DFT results

| crystal | space group | system | observed | method | remark | result |
|---|---|---|---|---|---|---|
| CoNi2Al8 | P-1 | - | - | BEEF-vdW | - | density of states within about 0.4 eV of the Fermi level 0.378 states/eV per atom |
| cubic CoTa7 | Im-3m | in the V7Co lattice | - | r²SCAN+rVV10 | - | calculated band gap 0.00 eV |
| tetragonal AlZn3La | I4mm | - | - | hybrid DFT (HSE06) | - | density of states within about 0.2 eV of the Fermi level 0.315 states/eV per atom |
| GaAl3N2As2 | Cm | -1% biaxial strain in the (010) plane | - | DFT-PBEsol | - | volume 15.4 Å³/atom |
| rhombohedral ScIn2BN4 | R3m | in the In2AlBN4 lattice | - | hybrid DFT (HSE06) | - | mean distance to the nearest neighbour 1.858 Å; mean distance from the Sc site to its 4 nearest neighbours 2.002 Å |
| monoclinic ordered Y2Sn0.5Ge0.5Se | P2/m | - | - | DFT-PBEsol | - | reflectance at 589 nm 42.22 %; refractive index at 589 nm 2.930; refractive index at 193 nm 1.657; extinction coefficient at 193 nm 2.053 |
| tetragonal Mg3BeS4 | I-42m | - | - | DFT-PBEsol | - | elastic constant C13 56.84 GPa; elastic constant C33 82.98 GPa; elastic constant C44 34.89 GPa; Poisson's ratio (Hill average) 0.336; longitudinal speed of sound in a polycrystal 6.767 km/s; transverse speed of sound in a polycrystal 3.366 km/s |
| orthorhombic CoIn4 | Ibam | - | - | PET-OMat-S (machine-learned potential) | - | bulk modulus 53 GPa |
| WPbO4 | P213 | - | WPbO4 (scheelite, I41/a): highest zone-centre phonon 905 cm⁻¹ (single crystal, Raman, Ag mode) | PET-OMat-S (machine-learned potential) | without LO-TO splitting | highest zone-center phonon 914 cm-1 |
| monoclinic YO2 | C2/m | - | YO2 (P21/c): volume 17.16 Å³/atom (diffraction) | DFT (r2SCAN) | - | volume 12.9 Å³/atom |
| Ir7Ga3 | C2/m | - | - | GAM | - | calculated band gap 0.00 eV |
| hexagonal Pt6CaB2 | P6/mmm | under 4.5 GPa | - | PBEsol+SOC | - | volume 15.7 Å³/atom |
| tetragonal MnVLaP2 | I-4m2 | in the SrVMnP2 lattice | - | DFT-PBEsol | doubtful | density of states within about 0.2 eV of the Fermi level 0.776 states/eV per atom; spin polarisation near the Fermi level 25.52 %; largest spin moment on one atom 2.001 μB; magnetocrystalline anisotropy (positive for an easy axis) 0.047 meV/atom; magnetocrystalline anisotropy per volume (positive for an easy axis) 0.432 MJ/m³; orbital moment of the most magnetic element 0.024 μB |
| hexagonal Pb2Al6Mn | P-62m | - | - | DFT-PBEsol | - | transverse speed of sound in a polycrystal 1.949 km/s; elastic Debye temperature 243.4 K |
| monoclinic C10H4Cl2N4Se4 | P21/c | - | - | rVV10 | - | electron effective mass 0.74 m_e |
| V2Sn3S10 | C2/m | - | - | HSE06+D3(BJ) | doubtful: it includes the strain energy of another functional's geometry | formation energy -0.65 eV/atom |
| trigonal PtTiS4 | P-3m1 | - | - | optB88-vdW | doubtful: it includes the strain energy of another functional's geometry | formation energy -1.16 eV/atom |
| monoclinic Al5Ni2Ru3 | P2/m | (001) biaxial strain, ε = -0.75% | - | DFT (r2SCAN) | - | volume 12.6 Å³/atom |
| hexagonal Al6MnSi2 | P-62m | - | - | DFT-PBEsol | - | volume 15.1 Å³/atom |
| orthorhombic PtTaHf2Si4 | Pmm2 | - | - | DFT (LDA) | - | calculated band gap 0.00 eV |
| monoclinic AlInBSb3 | Cm | 57% unlike-species pairs, Cm ordering | - | DFT-PBEsol | - | formation energy 0.19 eV/atom |
| orthorhombic Sn3Cu2AuPd6 | Pmmm | (010) biaxial strain, ε∥ = -2.25%, ε⊥ = 0 | - | hybrid DFT (HSE06) | - | density of states within about 0.4 eV of the Fermi level 0.351 states/eV per atom; energy relative to the unstrained cell 17.34 meV/atom; mean in-plane stress, positive in tension -8.200 GPa |
| hexagonal PbZnTa4C2 | P-6m2 | - | - | PET-OMAD-S (machine-learned potential) | - | volume 14.9 Å³/atom |
| monoclinic Cd3AsCl3 | Pm | - | - | DFT (r2SCAN) | - | hole mass (harmonic mean over directions) 0.303 m_e; shear modulus (Hill average) 6.21 GPa; Young's modulus (Hill average) 16.16 GPa; Poisson's ratio (Hill average) 0.302; longitudinal speed of sound in a polycrystal 2.356 km/s |
| orthorhombic W3Mo5Al | Imm2 | - | - | PET-OMat-S (machine-learned potential) | - | volume 15.8 Å³/atom |
| monoclinic zinc orthovanadate (Zn3V2O8) | C2/m | - | - | PBEsol+U | - | hole mass (harmonic mean over directions) 2.117 m_e |
| stannite-type HgCu2GeS4 | - | - | - | hybrid DFT (HSE06) | - | formation energy -0.41 eV/atom |
| orthorhombic C2N2O | Cmce | - | - | r²SCAN+rVV10 | - | volume 16.7 Å³/atom |
| trigonal InSbSSe2 | P3m1 | under uniaxial strain of +0.5% in the [11-20] direction | - | M05-2X | - | onset of strong absorption (10 per μm) 3.632 eV; reflectance at 589 nm 27.21 %; refractive index at 589 nm 3.181; extinction coefficient at 589 nm 0.000; refractive index at 193 nm 2.292; extinction coefficient at 193 nm 3.440 |
| rhombohedral Pd2LaMg | R-3m | - | - | r²SCAN-L | - | volume 21.9 Å³/atom |
| monoclinic C6H6S6 | P21/c | under uniaxial strain of +2.4% in the [010] direction | - | DFT (LDA) | - | hole mass (harmonic mean over directions) 3.913 m_e |
| AuCuAgSn | Ama2 | - | - | DFT-PBEsol | - | density of states within about 0.2 eV of the Fermi level 0.271 states/eV per atom |